{"compound": "cubic Ni2MnIn", "space_group": "Fm-3m", "method": "vdW-DF3-opt2", "m_spin(Ni) [μB]": 0.33, "m_spin(Mn) [μB]": 3.45, "measured": "ordered moment = 0.2 μB (for Ni, 50 K, neutron powder diffraction), ordered moment = 3.7 μB (for Mn, 15 K, XMCD)"}
{"compound": "B2 CsI", "method": "r²SCAN+D4", "long-wavelength transverse optical (TO) phonon frequency [cm-1]": 59.9, "measured": "zone-centre TO phonon = 64 cm⁻¹"}